r2SCAN meta-GGA gives PbCuAsS4 (I-4) (I-4 order with 33% unlike pairs) a density of states within about 0.4 eV of the Fermi level of 0.465 states/eV per atom and an energy relative to the I-4 order with 100% unlike pairs of 101.0 meV/atom.
DFT (PBEsol) predicts that Fe3CoPd2Ni6 (P4mm) (+1.5% biaxial strain parallel to (110), zero out-of-plane strain) has a density of states within about 0.4 eV of the Fermi level of 0.865 states/eV per atom, a spin polarisation near the Fermi level of -57.74 %, a largest spin moment on one atom of 3.013 μB, an energy relative to the unstrained cell of 8.154 meV/atom and a mean in-plane stress, positive in tension of 7.246 GPa.
DFT (PBEsol) predicts that NbMoCu2Al4 (C2) (remark: doubtful: it relaxed to a cell whose proportions differ from the given one's by over 8%) has a density of states within about 0.4 eV of the Fermi level of 0.620 states/eV per atom and an energy relative to the P-4m2 order of -4.387 meV/atom.
r2SCAN+D3(BJ) predicts that ZnS2C2Se6F6 (R-3) (at 6 GPa) has a density of states within about 0.4 eV of the Fermi level of 0.089 states/eV per atom.
r2SCAN meta-GGA gives CrBiTe2 (R-3m) (P = 4.5 GPa) a density of states within about 0.4 eV of the Fermi level of 0.298 states/eV per atom and a largest spin moment on one atom of 3.064 μB.
DFT (PBEsol) predicts that TaCoIrAl5 (P2) (Pmm2 order) has a density of states within about 0.4 eV of the Fermi level of 0.484 states/eV per atom.
DFT (PBEsol) gives Fe9Mo3Co2 (Amm2) (P = 15 GPa) a density of states within about 0.4 eV of the Fermi level of 1.087 states/eV per atom, a spin polarisation near the Fermi level of -17.79 % and a largest spin moment on one atom of 2.311 μB.
HSE06 hybrid DFT gives SiTe2 (silicon ditelluride) (Pa-3) a density of states within about 0.4 eV of the Fermi level of 0.484 states/eV per atom.
mBEEF predicts that RuNi5Si6 (Pmm2) has a density of states within about 0.4 eV of the Fermi level of 0.255 states/eV per atom.
r2SCAN+D3(BJ)-ATM gives TiZr6Bi (P3) a density of states within about 0.4 eV of the Fermi level of 1.324 states/eV per atom and an energy relative to the Pm-3 order of -5.642 meV/atom.
DFT (PBEsol) gives V5Ge3 (P63/mcm) a density of states within about 0.4 eV of the Fermi level of 0.975 states/eV per atom, a spin polarisation near the Fermi level of 0.75 % and a largest spin moment on one atom of 0.254 μB.
r2SCAN meta-GGA predicts that filled skutterudite CaOs4Sb12 (Im-3) (remark: doubtful: the average over energy may be far from the value at the Fermi level itself, and can even change the other way) has a density of states within about 0.4 eV of the Fermi level of 0.675 states/eV per atom.
r2SCAN meta-GGA predicts that In2BN2Sb (P3m1) has a density of states within about 0.4 eV of the Fermi level of 0.118 states/eV per atom.
mBEEF predicts that Pt3CuNiAl3 (I4mm) (+2% biaxial strain in the (100) plane) has a density of states within about 0.4 eV of the Fermi level of 0.441 states/eV per atom.
r2SCAN+rVV10 predicts that ZrCrAs (Pnma) has a density of states within about 0.4 eV of the Fermi level of 0.389 states/eV per atom and a largest spin moment on one atom of 3.020 μB.
DFT-LDA predicts that Pt5Cu7 (Cmmm) has a density of states within about 0.4 eV of the Fermi level of 0.628 states/eV per atom.
In the lab, unstrained Mn3Sn2 (Pnma) shows an ordered moment of 3 μB (powder, for Mn, neutron diffraction at low temperature). N12 predicts that Mn3Sn2 (Pnma) ([100]–[010] shear strain: +5.4%) has a density of states within about 0.4 eV of the Fermi level of 1.035 states/eV per atom, a spin polarisation near the Fermi level of -1.24 % and a largest spin moment on one atom of 2.307 μB.
rev-vdW-DF2 gives Sn3TiS4Se4 (P2/m) a density of states within about 0.4 eV of the Fermi level of 0.211 states/eV per atom.
optB88-vdW predicts that TaVSi6C8 (Pm) (+1.5% strain applied along the [100] axis) has a density of states within about 0.4 eV of the Fermi level of 0.240 states/eV per atom, a spin polarisation near the Fermi level of 2.29 % and a largest spin moment on one atom of 0.545 μB.
MVS gives V2PdAuNi8 (P-4m2) a density of states within about 0.4 eV of the Fermi level of 0.975 states/eV per atom.
DFT (PBEsol) gives Hf3Ta2WN6 (P3m1) a density of states within about 0.4 eV of the Fermi level of 0.324 states/eV per atom.
HSE06+D3(BJ) predicts that P (elemental phosphorus) (Pa-3) (P = 3 GPa) (remark: doubtful) has a density of states within about 0.4 eV of the Fermi level of 0.236 states/eV per atom.
r2SCAN meta-GGA predicts that NbRuCoAl9 (R3) has a density of states within about 0.4 eV of the Fermi level of 0.418 states/eV per atom, a spin polarisation near the Fermi level of -26.42 % and a largest spin moment on one atom of 1.506 μB.
r2SCAN meta-GGA gives Ti4NbMo3Fe4 (P2/m) (P = 16 GPa) a density of states within about 0.4 eV of the Fermi level of 0.902 states/eV per atom.
r2SCAN meta-GGA gives V4GaS8 (F-43m) (+1.5% biaxial strain parallel to (001), zero out-of-plane strain) a density of states within about 0.4 eV of the Fermi level of 0.670 states/eV per atom and a mean in-plane stress, positive in tension of 2.762 GPa.
r2SCAN meta-GGA gives Re4Fe7RhSi4 (P-43m) a density of states within about 0.4 eV of the Fermi level of 0.694 states/eV per atom, a spin polarisation near the Fermi level of 36.74 %, a shear modulus (Hill average) of 62.67 GPa, a Young's modulus (Hill average) of 174.4 GPa, an elastic constant C11 of 297.9 GPa and an elastic constant C12 of 252.2 GPa.
r2SCAN meta-GGA gives Sc4ZnAuAg6 (I4mm) a density of states within about 0.4 eV of the Fermi level of 0.315 states/eV per atom.
r2SCAN+SOC predicts that CdHgSe2 (Fd-3m) has a density of states within about 0.4 eV of the Fermi level of 0.378 states/eV per atom.
HSE06 hybrid DFT predicts that CdSiAs2 (Ama2) has a density of states within about 0.4 eV of the Fermi level of 0.084 states/eV per atom.
AM05 predicts that TiVO4 (I41md) (+2% uniaxial strain along [100]) has a density of states within about 0.4 eV of the Fermi level of 0.337 states/eV per atom, a spin polarisation near the Fermi level of 80.48 % and a largest spin moment on one atom of 1.024 μB.
DFT (PBEsol) predicts that mu-Nb6Fe7 (R-3m) has a density of states within about 0.4 eV of the Fermi level of 1.191 states/eV per atom, a spin polarisation near the Fermi level of -6.95 % and a largest spin moment on one atom of 1.270 μB.
DFT (PBEsol) gives La2Zn17 (R-3m) a density of states within about 0.4 eV of the Fermi level of 0.269 states/eV per atom.